Calculated properties

PBE+D3(BJ) predicts that SnSiO4 in Pmmm, No. 47 (under 20 GPa pressure) has a mean atomic volume of 9.5 A^3/atom.
GGA-PBEsol predicts that La2V2O9 in C2/m, No. 12 (under 2.5 GPa pressure) has a mean atomic volume of 12.8 A^3/atom.
MACE-MPA-0 (machine-learned potential) predicts that YInGa2Al2P6 in Cm, No. 8 has a mean atomic volume of 23.1 A^3/atom.
GGA-PBE gives rock-salt LaP in Fm-3m, No. 225 a mean atomic volume of 27.7 A^3/atom. In experiments on LaP (Fm-3m), the volume is 27.34 Å³/atom (diffraction).
r²SCAN gives Mn5Si3-type Y5Si3 a mean atomic volume of 24.7 A^3/atom.
GGA-PBEsol gives AgIn in C2/m, No. 12 a mean atomic volume of 20.1 A^3/atom.
PET-OMAD-S (machine-learned potential) gives Mg5SSe4 in I-4m2, No. 119 a mean atomic volume of 25.4 A^3/atom.
LDA gives SrCaNi5Zn5 in Cmm2, No. 35 (uniaxial strain ε = -3% along [100]) a mean atomic volume of 14.4 A^3/atom.